{"compound": "lanthanum niobate", "space_group": "P-4m2", "system": "on the lattice of YNbO4", "method": "DFT (PBEsol)", "calculated lowest direct band-gap energy E_dir [eV]": 1.243, "experiment": "LaNbO4 (C2/c): optical gap 4.35 eV (from a fit that allows for excitons, at an unstated temperature, by diffuse reflectance, on a powder)"}
{"compound": "Li-Ca-Hg-Cd compound Li2Ca4HgCd", "space_group": "R-3m", "method": "PBE+D3", "volume [Å^3/atom]": 27.5}
{"compound": "InSbSeTe2", "system": "nanosheet", "method": "HSE06 hybrid DFT", "calculated E_gap [eV]": 1.07}
{"compound": "C14 Laves phase TaFe2", "method": "DFT (PBE)", "magnetic moment [μ_B/atom]": 0.71}
{"compound": "wurtzite aluminum antimonide", "system": "+1.2% biaxial strain in the (11-20) plane", "method": "DFT (PBE)", "remark": "doubtful", "mean clamped-ion dielectric constant": 11.98, "static refractive index n(0) averaged over directions": 3.462, "experiment": "unstrained AlSb (zincblende, F-43m): electronic permittivity 10.24 (from refractive index), refractive index 3.4 (at 785 nm)"}
{"compound": "Pt4SiGe3", "space_group": "Pm", "method": "MS2", "DOS within ~0.2 eV of E_F [states/eV per atom]": 0.236}
{"compound": "Ag3CuPd2Sn2", "space_group": "Pm", "method": "PET-OMat-S (machine-learned potential)", "remark": "without LO-TO splitting", "maximum zone-center phonon frequency (no LO-TO splitting) [cm⁻¹]": 171}
{"compound": "Hf2Ti3O10 (hafnium titanium oxide)", "space_group": "C2/m", "method": "MACE-MPA-0 (machine-learned potential)", "remark": "without LO-TO splitting", "maximum zone-center phonon frequency (no LO-TO splitting) [cm⁻¹]": 662}
{"compound": "CuSnO2", "space_group": "P4mm", "system": "-2.4% biaxial strain in the (001) plane", "method": "r2SCAN+D3(BJ)", "remark": "doubtful", "DOS within ~0.2 eV of E_F [states/eV per atom]": 0.227}
{"compound": "BiRuO3 (bismuth ruthenium oxide)", "space_group": "R3c", "system": "+2% biaxial strain in the (0001) plane", "method": "DFT (PBEsol)", "lattice parameter along the a axis [Å]": 5.850, "lattice parameter c [Å]": 12.16, "mass density [g/cc]": 9.898, "average nearest-neighbour interatomic distance [Å]": 2.120, "minimum distance from Bi to its nearest neighbors [Å]": 2.391, "longest Bi bond length in the first coordination shell [Å]": 2.449}
{"compound": "LaYB4C4", "space_group": "P4/m", "method": "DFT (PBE)", "formation energy from the elements [eV atom⁻¹]": -0.45}
{"compound": "zinc tin antimonide", "space_group": "P-4m2", "method": "optB88-vdW", "volume [Å^3/atom]": 33.4}
{"compound": "K2CoTe2O6", "space_group": "C2/m", "method": "PBE+U", "magnetic moment [μ_B/atom]": 0.00}
{"compound": "Ti3Mo3Al2C4 (titanium molybdenum aluminum carbide)", "space_group": "P3m1", "method": "r2SCAN meta-GGA", "volume [Å^3/atom]": 12.4}
{"compound": "TiVO4", "space_group": "Cm", "system": "+1.2% biaxial strain in the (010) plane", "method": "DFT (PBE)", "magnetic moment [μ_B/atom]": 0.17}
{"compound": "Ba2TiNbO6", "space_group": "P4/mmm", "method": "DFT (PBEsol)", "DOS within ~0.2 eV of E_F [states/eV per atom]": 0.198, "G_Hill [GPa]": 109.0, "Young's modulus (Voigt–Reuss–Hill average) [GPa]": 272.5, "elastic stiffness constant C11 [GPa]": 343.5, "elastic stiffness constant C12 [GPa]": 103.7, "elastic stiffness constant C13 [GPa]": 102.4}
{"compound": "Nb2S3Se", "space_group": "P3m1", "system": "at 1.5 GPa", "method": "r2SCAN+D3(BJ)", "DOS within ~0.2 eV of E_F [states/eV per atom]": 0.857}
{"compound": "Ge2WO5", "space_group": "C2/m", "method": "DFT (PBEsol)", "formation energy from the elements [eV atom⁻¹]": -1.60}
{"compound": "Mn-Fe-Pd-Ni compound MnFePd3Ni3", "space_group": "Pmm2", "system": "+1.6% uniaxial strain along [001]", "method": "DFT (PBEsol)", "longest Pd bond length in the first coordination shell [Å]": 2.671, "average strain perpendicular to the loading direction [%]": -0.589}
{"compound": "ω-zirconium", "space_group": "P6/mmm", "method": "rev-vdW-DF2", "DOS within ~0.2 eV of E_F [states/eV per atom]": 1.041, "Fermi velocity averaged over the Fermi surface [10⁵ m/s]": 3.211}
{"compound": "bismuth-II", "method": "DFT (PBE)", "lattice parameter along the a axis [Å]": 7.024, "lattice parameter b [Å]": 6.134, "lattice parameter c [Å]": 3.417, "mass density [g/cc]": 10.20, "average nearest-neighbour interatomic distance [Å]": 3.172, "β (conventional cell) [°]": 112.4, "experiment": "Bi (phase not stated): density 9.8 g/cm³ (solid phase)"}
{"compound": "L12 Pd3Sn", "method": "HSEsol", "calculated E_gap [eV]": 0.00}
{"compound": "YSc2B2N5", "space_group": "Immm", "method": "rev-vdW-DF2", "DOS within ~0.2 eV of E_F [states/eV per atom]": 0.170}
{"compound": "CsCl-type RuSi", "space_group": "Pm-3m", "method": "revPBE", "K_0 [GPa]": 234}